Within LDA, LiGeBiSe3 (P3m1, #156) (remark: doubtful) is found to have a static dielectric constant ε0 of 83.4.

KIn3P2Te2 (P-4m2) was studied in r²SCAN, where its volume equals 33.6 Å³/atom.

Within PBEsol, Hf3ZrBi2P2 (P3m1, #156) is found to have an elastic modulus C33 of 195.9 GPa, an elastic modulus C44 of 110.5 GPa, a Poisson's ratio (Voigt–Reuss–Hill average) of 0.263, a polycrystalline longitudinal elastic wave velocity vl of 4.385 km s⁻¹, a S-wave velocity of the polycrystalline material of 2.487 km s⁻¹ and a θD^el of 298.9 K.

Zr2AgGa3 (R-3m, #166) was studied in LDA (VWN), where its density of states within about 0.2 eV of the Fermi energy equals 0.571 states/eV per atom.

Within WC, SrAu2In2 (P4/nmm, #129) is found to have a volume of 24.5 Å³/atom. Experimentally, SrAu2In2 (Pnma) has a volume of 24.10 Å³/atom (273 K, diffraction).

Sb3Ga4P6As (R3m, #160) was studied in r²SCAN, where its density of states within about 0.4 eV of the Fermi energy equals 0.298 states/eV per atom.

Within HSE06, CaAgBi (P63mc, #186) (P = 6 GPa) is found to have a volume of 24.2 Å³/atom.

HfVSi4C6 (Cm, #8) was studied in LDA (remark: doubtful: it includes the strain energy of another functional's geometry), where its enthalpy of formation equals 0.02 eV per atom.

NbV5 (Cmmm) (-1.5% biaxial strain in the (001) plane) was studied in HSE06, where its volume equals 13.7 Å³/atom.

Within HSE06, LaPdGa2Si (I4mm, #107) is found to have a density of states within about 0.2 eV of the Fermi energy of 0.252 states/eV per atom.

Within r²SCAN, Fe2Ni7 (P-62m) is found to have an enthalpy of formation of -0.01 eV per atom.

Ag2SnSe3 (Cmc21, #36) (biaxially strained by -4.5% in the (001) plane) was studied in PBEsol, where its volume equals 25.8 Å³/atom.

Y3Co4As4 (Immm, #71) was studied in vdW-DF3-opt2, where its density of states within about 0.4 eV of the Fermi energy equals 0.729 states/eV per atom.

Within PBEsol, CaAl2As2 (P63/mmc) (on the lattice of CaTl2As2) is found to have an elastic modulus C44 of 23.94 GPa, a Poisson's ratio (Voigt–Reuss–Hill average) of 0.093, a polycrystalline longitudinal elastic wave velocity vl of 4.517 km s⁻¹, a S-wave velocity of the polycrystalline material of 3.026 km s⁻¹ and a θD^el of 324.9 K.

NbCo6Cu5 (Cmmm, #65) was studied in PBEsol, where its polycrystalline longitudinal elastic wave velocity vl equals 5.739 km s⁻¹, its S-wave velocity of the polycrystalline material equals 2.900 km s⁻¹ and its θD^el equals 431.5 K.

Within BLYP, Zr2Ta2NbNi (C2/m, #12) (remark: doubtful: it includes the strain energy of another functional's geometry) is found to have an enthalpy of formation of -0.09 eV per atom.

Within PBEsol, CoIn2 (Fm-3m, #225) (at the lattice parameters of PdIn2) is found to have a density of states within about 0.2 eV of the Fermi energy of 0.888 states/eV per atom, a mean Fermi velocity ⟨vF⟩ of 4.712 10⁵ m/s, a Hill-averaged shear modulus GH of 30.64 GPa, a Young's modulus (Voigt–Reuss–Hill average) of 76.49 GPa, an elastic modulus C11 of 95.87 GPa and an elastic modulus C12 of 28.03 GPa.

Within rigid-ion Morse (force field), Ba2SrTi3O9 (Amm2) (remark: doubtful) is found to have a B0 of 165 GPa.

ScPdNS (P4/mmm, #123) was studied in PBEsol (remark: without LO-TO splitting), where its highest Γ-point phonon frequency equals 368 cm⁻¹.

Cu3ZnAl2 (Imma, #74) was studied in AM05 (remark: doubtful: it includes the strain energy of another functional's geometry), where its enthalpy of formation equals -0.18 eV per atom.

Within MACE-MPA-0 (machine-learned potential), Mg5Pt6Al (Immm, #71) is found to have a min. optical phonon freq. at Γ (imag. as negative) of 72.42 cm⁻¹.

HfV8Mo2W (P3m1, #156) was studied in r²SCAN, where its density of states within about 0.4 eV of the Fermi energy equals 0.706 states/eV per atom.

Within optB88-vdW, RuIrCu2Al2 (Fmm2, #42) is found to have a density of states within about 0.2 eV of the Fermi energy of 0.555 states/eV per atom.

BaOsF6 (R-3m, #166) (P = 10 GPa) was studied in rMS-RPBEl, where its max. atomic spin moment ms equals 1.603 Bohr magnetons.

MgMnSn (P4/nmm, #129) (↑↓↑↓ spin stacking of (001) planes) was studied in r²SCAN, where its magnetic moment per atom equals 0.00 μ_B/atom.

Within SevenNet-l3i5 (machine-learned potential), NiPt3Se4 (Fmmm, #69) (remark: without LO-TO splitting) is found to have a highest Γ-point phonon frequency of 267 cm⁻¹.

Pd8Al (I4/mmm, #139) was studied in MACE-MPA-0 (machine-learned potential), where its enthalpy of formation equals -0.30 eV per atom.

Ir3PtAl4 (R-3m) was studied in PBEsol, where its enthalpy of formation equals -0.86 eV per atom.

Sc4PSeS2 (P2/m, #10) (biaxially strained by +1% in the (100) plane) was studied in r²SCAN, where its volume equals 19.0 Å³/atom.

NiZnCl6 (R-3, #148) was studied in SevenNet-0 (machine-learned potential), where its enthalpy of formation equals -0.51 eV per atom.

Within LDA, wurtzite ZnTe (P63mc) (-2.4% biaxial strain in the (10-10) plane) is found to have a mh* (harmonic average over directions) of 0.204 m_0. In the lab, unstrained ZnTe (F-43m) shows a hole mass of 0.65 m_e (298 K).

Within r2SCAN+D3(BJ), Li6H2ClF3 (Cm, #8) is found to have an enthalpy of formation of -2.03 eV per atom.